Simulation summary

compound, space group, system, functional, remark, result, lab value
CuCoSe2, P-4m2, in the unit cell of MnCoSe2, rVV10, -, density of states N(E) averaged over approximately EF ± 0.2 eV 1.115 states/eV per atom; ⟨vF⟩ 2.391 10⁵ m/s; spin polarization around the Fermi energy -36.20 %; Voigt–Reuss–Hill shear modulus 13.06 GPa; VRH Young's modulus 33.45 GPa; stiffness matrix element C11 58.13 GPa, -
MgSnCl6, P312, -, DFT (PBEsol), -, K0 35 GPa, -
Ag2MnWO6, R3, -, SevenNet-0+D3(BJ) (machine-learned potential), -, stiffness matrix element C44 4.37 GPa; ν (Hill average) 0.427, -
FeHf2Si2, Immm, -, DFT (r2SCAN), -, Debye temperature derived from elastic moduli 456.4 K, -
NiAs-type IrSn, P63/mmc, under biaxial strain of +1.5% in the (11-20) plane, hybrid DFT (HSE06), -, density of states N(E) averaged over approximately EF ± 0.2 eV 0.289 states/eV per atom; ⟨vF⟩ 10.23 10⁵ m/s; total energy per atom referenced to zero strain 5.236 meV/atom; average in-plane stress (tensile positive) 2.957 GPa, -
Mn2Pt3Au3, Pmmm, -, DFT (r2SCAN), -, longitudinal sound velocity vl (polycrystalline) 4.003 km/s; S-wave velocity of the polycrystalline material 1.955 km/s; Debye temperature derived from elastic moduli 260.1 K, -
TaNiGa, Cmcm, -, DFT (r2SCAN), doubtful, energy relative to the F-43m phase 86.41 meV/atom, -
Hf4MnPd3, P4/mmm, -, DFT (r2SCAN), -, density of states N(E) averaged over approximately EF ± 0.2 eV 0.721 states/eV per atom; Voigt–Reuss–Hill shear modulus 42.65 GPa; VRH Young's modulus 117.7 GPa; stiffness matrix element C11 209.3 GPa; stiffness matrix element C12 129.4 GPa; stiffness matrix element C13 145.2 GPa, -
Ba2LaRuO6, R-3, -, r2SCAN0, -, largest local spin magnetic moment μ_spin 2.270 μ_B, "Ba2LaRuO6 (P-1): ordered moment = 1.96 μB (powder, for Ru, neutron diffraction)"
TaWMo4CuIr, Pmm2, under biaxial strain of +2% in the (010) plane, DFT (r2SCAN), -, average in-plane stress (tensile positive) 9.996 GPa, -
Ba2MgS2Br2, I4/mmm, "+3.6% biaxial strain parallel to (001), zero out-of-plane strain", DFT (PBEsol), -, total energy per atom referenced to zero strain 21.14 meV/atom; average in-plane stress (tensile positive) 3.025 GPa, -
lithium nitrate, R-3c, -, HSE06@PBE, -, theoretical lowest direct bandgap 5.587 eV, -